DFT results

We ran r2SCAN+D3(BJ)-ATM on the neutral nitrogen vacancy (VN) (next to 6 Sc) in monoclinic ordered Sc0.75In0.25N (C2/m, no. 12) (relative to the pure elements, supercell of 32 atoms) (remark: doubtful: it includes the strain energy of another functional's geometry) and found that its defect formation energy is 4.49 eV.

When a (100)-oriented surface of orthorhombic ordered In0.2Al0.8Sb (Imm2, no. 44) (slab thickness = 8.9 Å) is calculated with PBE, the surface energy is 0.50 J/m².

We ran r2SCAN on the neutral nitrogen vacancy (VN) (next to 3 Si) in tetragonal ZrSi5N8 (I-4, no. 82) (periodic cell with 28 atoms) and found that its net spin moment of the cell is 1 μB and its largest spin moment on one atom is 0.205 μB.

We ran SevenNet-0 (machine-learned potential) on rhombohedral sodium tantalate (R3c, no. 161) and found that its volume is 12.2 Å³ per atom. Experiment gives NaTaO3 (Pnma) a volume of 12.54 Å³/atom (diffraction).

When cobalt-site iron (FeCo) (next to 9 Co and 3 Pd) in rhombohedral Co5Pd (R32, no. 155) (site fraction 1/20) is calculated with SevenNet-l3i5 (machine-learned potential), the substitution energy is 0.20 eV.

We ran LDA on monoclinic ordered MoS0.75Te0.5Se0.75 (Pm, no. 6) (remark: doubtful: it includes the strain energy of another functional's geometry) and found that its energy of mixing from Mo4S3Te5 and Mo4S3Se5 in the Pm structure is 5.270 meV/atom.

We ran PBE on a (111)-oriented surface of L12 ScIn3 (slab thickness = 5.1 Å) (remark: doubtful: it includes the strain energy of another functional's geometry) and found that its surface energy is 0.65 J/m².

We ran SCAN on monoclinic yttrium niobate (P2/c, no. 13) and found that its mean electron mass is 2.03 electron masses.

When triclinic ordered Si2.5Sn0.25Ge0.25C2 (P1, no. 1) is calculated with TPSS (remark: doubtful: it includes the strain energy of another functional's geometry), the energy of mixing from Si5C4Ge and Si5C4Sn in the Cm structure is 2.215 meV/atom.

When Cs substituting for Rb in rock-salt RbF (Fm-3m) (1 in 16) is calculated with r2SCAN (remark: doubtful: it includes the strain energy of another functional's geometry), the substitution energy is 0.11 eV.

We ran PET-OMat-S (machine-learned potential) on orthorhombic Fe4CoPt2Ni (Amm2, no. 38) and found that its bulk modulus is 297 GPa.

When orthorhombic GaAl2P2As (Imm2, no. 44) is calculated with HSE06, the calculated band gap is 2.11 eV.